First-principles data

compound	symmetry	system	method	result	lab value
Bi2S3	R-3m, #166	cell parameters taken from Bi2Se3	PET-OMat-S+D3(BJ) (machine-learned potential)	bulk modulus 11 GPa	unstrained Bi2S3 (Pnma): bulk modulus 36.6 GPa
Rb2Fe6O7	Pnnm	-	PBE+U	largest spin moment on one atom 3.700 μB	-
WRuIr2O8	Pmmm, #47	-	MACE-MPA-0 (machine-learned potential)	volume 11.4 Å³/atom	-
TiTa2N3	I4/mmm, #139	-	rSCAN	formation energy -1.37 eV/atom	-
beta-FeB	Pnma	-	DFT-PBEsol	net magnetic moment 0.58 μB/atom	saturation moment per atom 0.55 μB (beta-FeB type, 4 K, magnetometry)
TaWCo6	P4/mmm, #123	+1.6% biaxial strain parallel to (001)	DFT (r2SCAN)	volume 11.7 Å³/atom	-
cubic PbHfO3	Pm-3m	-	DFT (LDA)	mean electron effective mass 0.26 m_e	-
Au3CuSn4	Pmma, #51	-	DFT (r2SCAN)	density of states within about 0.4 eV of the Fermi level 0.343 states/eV per atom	-
BaAl2ZrO6	P4/mmm, #123	-	r2SCAN+rVV10	calculated band gap 2.09 eV	-
FeSe	P63/mmc	+1.5% uniaxial strain along [1-100]	CHGNet 0.3.0 (machine-learned potential)	volume 16.0 Å³/atom	unstrained FeSe (P63/mmc): volume 17.06 Å³/atom (diffraction)
VMoCSi	P3m1	-	DFT-PBEsol	lowest optical phonon at the zone centre (negative if imaginary) 209.7 cm⁻¹	-
cubic SrTiO3	Pm-3m	+1.5% uniaxial strain along [111]	PW91	calculated band gap 1.77 eV	unstrained SrTiO3 (cubic perovskite, Pm-3m): band gap 3.2 eV